Within HSE, Sr2TaNO3 (space group Immm, no. 71) (8 GPa) is found to have a unit cell dimension a of 3.943 angstrom, a lattice parameter b of 3.993 angstrom, a c of 12.43 angstrom, a ρ of 7.099 g cm⁻³, a mean NN distance of 2.107 angstrom and a shortest Sr nearest-neighbour distance of 2.391 angstrom.
CaC2-type yttrium dicarbide (uniaxial strain ∥ [110]: -2%) was studied in r²SCAN, where its unit cell dimension a equals 3.648 angstrom, its c equals 6.190 angstrom, its ρ equals 4.553 g cm⁻³, its mean NN distance equals 1.678 angstrom, its shortest Y nearest-neighbour distance equals 2.448 angstrom and its first-shell Y bond distance (max.) equals 2.691 angstrom. Experimentally, unstrained YC2 (CaC2 type, I4/mmm) has a density of 4.528 g/cm³. Experimentally, unstrained YC2 (I4/mmm) has a = 3.664, c = 6.169 Å (diffraction).
C10H6Cl2N2S2 (space group P-1, no. 2) was studied in r2SCAN+D3(BJ) (remark: doubtful: two programs disagree under rVV10), where its unit cell dimension a equals 6.220 angstrom.
RaAs2O6 (space group P-31m, no. 162) (uniaxial strain ∥ [1-100]: +1.6%) was studied in HSE, where its unit cell dimension a equals 4.956 angstrom, its c equals 6.013 angstrom, its ρ equals 6.196 g cm⁻³, its mean NN distance equals 1.939 angstrom, its shortest Ra nearest-neighbour distance equals 2.750 angstrom and its first-shell Ra bond distance (max.) equals 2.757 angstrom.
Sc4AsSb2Bi (space group P2/m, no. 10) (1 GPa) was studied in r²SCAN, where its unit cell dimension a equals 7.091 angstrom, its lattice parameter b equals 4.087 angstrom, its c equals 7.120 angstrom, its ρ equals 6.032 g cm⁻³, its mean NN distance equals 2.855 angstrom and its shortest As nearest-neighbour distance equals 2.808 angstrom.
the strontium calcium gallium phosphide Sr2CaGa2P4 (space group P1, no. 1) (uniaxial strain ∥ [100]: +0.5%) was studied in r²SCAN, where its unit cell dimension a equals 6.625 angstrom, its lattice parameter b equals 8.203 angstrom, its c equals 8.247 angstrom, its ρ equals 3.657 g cm⁻³, its mean NN distance equals 2.576 angstrom and its shortest Ga nearest-neighbour distance equals 2.362 angstrom.
InAl5P2As4 (space group P3m1, no. 156) was studied in HSE, where its unit cell dimension a equals 4.011 angstrom, its c equals 19.69 angstrom, its ρ equals 3.701 g cm⁻³, its mean NN distance equals 2.430 angstrom, its shortest Al nearest-neighbour distance equals 2.372 angstrom and its first-shell Al bond distance (max.) equals 2.457 angstrom.
C8H6O4 (space group P-1, no. 2) was studied in r2SCAN+D3(BJ) (remark: doubtful: two programs disagree under rVV10), where its unit cell dimension a equals 6.669 angstrom.
SrPbCuO2F2 (space group Cmcm, no. 63) was studied in r²SCAN, where its unit cell dimension a equals 5.618 angstrom, its lattice parameter b equals 13.10 angstrom, its c equals 5.604 angstrom, its ρ equals 6.897 g cm⁻³ and its mean NN distance equals 2.265 angstrom.
Within r²SCAN, the vanadium molybdenum germanide V2MoGe2 (space group P4/mbm, no. 127) (biaxial ε_∥ = -1%, (110) plane) is found to have a unit cell dimension a of 6.583 angstrom, a c of 3.274 angstrom, a ρ of 8.034 g cm⁻³, a mean NN distance of 2.493 angstrom, a shortest Mo nearest-neighbour distance of 2.546 angstrom and a first-shell Mo bond distance (max.) of 2.575 angstrom.
Hg2Zn4S3Se3 (space group P3m1) was studied in HSE, where its unit cell dimension a equals 4.047 angstrom, its c equals 19.89 angstrom, its ρ equals 5.862 g cm⁻³ and its mean NN distance equals 2.415 angstrom.
NiSbSn (space group R-3m, no. 166) was studied in r²SCAN, where its unit cell dimension a equals 4.523 angstrom, its c equals 21.17 angstrom, its ρ equals 7.949 g cm⁻³, its mean NN distance equals 2.673 angstrom, its shortest Sn nearest-neighbour distance equals 2.661 angstrom and its first-shell Sn bond distance (max.) equals 3.146 angstrom.
AgCu2Sn4 (space group C2/m) was studied in r²SCAN, where its unit cell dimension a equals 12.96 angstrom, its lattice parameter b equals 4.268 angstrom, its c equals 5.572 angstrom, its ρ equals 7.984 g cm⁻³, its mean NN distance equals 2.776 angstrom and its cell angle beta (conventional cell) equals 106.6 degrees.
karelianite (vanadium trioxide) was studied in r²SCAN, where its unit cell dimension a equals 4.981 angstrom, its c equals 14.04 angstrom, its ρ equals 4.949 g cm⁻³ and its mean NN distance equals 1.974 angstrom. When V2O3 (R-3c) is measured, a = 4.952, c = 14.003 Å (corundum, single crystal, metallic phase) and the density is 4.87 g/cm³ (corundum, given as specific gravity).
intermetallic Ti3Pb (space group Cmcm, no. 63) was studied in r²SCAN, where its unit cell dimension a equals 5.799 angstrom, its lattice parameter b equals 10.60 angstrom, its c equals 4.785 angstrom, its ρ equals 7.922 g cm⁻³ and its mean NN distance equals 2.825 angstrom.
RuTiTaO6 (space group P42nm) (-1% biaxial strain in the (001) plane) was studied in r²SCAN, where its unit cell dimension a equals 4.676 angstrom, its c equals 9.005 angstrom, its ρ equals 7.184 g cm⁻³, its mean NN distance equals 1.965 angstrom, its shortest Ta nearest-neighbour distance equals 1.966 angstrom and its first-shell Ta bond distance (max.) equals 2.016 angstrom.
Within r²SCAN, Sn4SiCGe4 (space group P1) (-0.5% biaxial strain in the (001) plane) is found to have a unit cell dimension a of 5.756 angstrom, a lattice parameter b of 6.954 angstrom, a c of 7.078 angstrom, a ρ of 5.632 g cm⁻³, a mean NN distance of 2.301 angstrom and a shortest Ge nearest-neighbour distance of 2.409 angstrom.
Within HSE, ordered Ga0.4Al0.6N (space group Imm2, no. 44) is found to have a unit cell dimension a of 3.125 angstrom, a lattice parameter b of 15.62 angstrom, a c of 4.411 angstrom, a ρ of 4.478 g cm⁻³, a mean NN distance of 1.898 angstrom and a shortest Al nearest-neighbour distance of 1.885 angstrom.
Within r²SCAN, Ti3NbC2N2 (space group R3m, no. 160) (uniaxial strain ∥ [11-20]: -3%) is found to have a unit cell dimension a of 3.051 angstrom, a c of 30.21 angstrom, a ρ of 6.013 g cm⁻³, a mean NN distance of 2.121 angstrom, a shortest Nb nearest-neighbour distance of 2.171 angstrom and a first-shell Nb bond distance (max.) of 2.237 angstrom.
ordered LiSr0.5Ca0.5MgSiN3 (space group C2, no. 5) was studied in HSE, where its unit cell dimension a equals 5.636 angstrom, its lattice parameter b equals 9.902 angstrom, its c equals 6.042 angstrom, its ρ equals 3.281 g cm⁻³, its mean NN distance equals 1.942 angstrom and its cell angle beta (conventional cell) equals 97.39 degrees.
MnCoFe2 (space group P4/mmm) (+0.75% uniaxial strain along [001]) was studied in GGA-PBEsol, where its unit cell dimension a equals 2.759 angstrom, its c equals 5.684 angstrom, its ρ equals 8.656 g cm⁻³, its mean NN distance equals 2.412 angstrom, its shortest Co nearest-neighbour distance equals 2.417 angstrom and its first-shell Co bond distance (max.) equals 2.417 angstrom.
Within r²SCAN, ordered ZnGeSb1.5P0.5 (space group C2, no. 5) is found to have a unit cell dimension a of 13.12 angstrom, a lattice parameter b of 5.972 angstrom, a c of 5.929 angstrom, a ρ of 5.354 g cm⁻³, a mean NN distance of 2.468 angstrom and a cell angle beta (conventional cell) of 116.2 degrees.
Within r²SCAN, Ge7Si4C3 (space group R3m, no. 160) is found to have a unit cell dimension a of 3.641 angstrom, a c of 62.92 angstrom, a ρ of 4.529 g cm⁻³ and a mean NN distance of 2.126 angstrom.
Within r2SCAN+D3(BJ), C16H30Si2 (space group P-1, no. 2) (1 GPa) is found to have a unit cell dimension a of 5.987 angstrom, a c of 8.667 angstrom, a ρ of 1.171 g cm⁻³, a mean NN distance of 1.150 angstrom, a shortest Si nearest-neighbour distance of 1.866 angstrom and a first-shell Si bond distance (max.) of 1.883 angstrom. As measured, C16H30Si2 (P-1) has a = 6.363, b = 8.963, c = 9.157 Å (single crystal, 178 K, single-crystal X-ray diffraction, on the paper's own axes).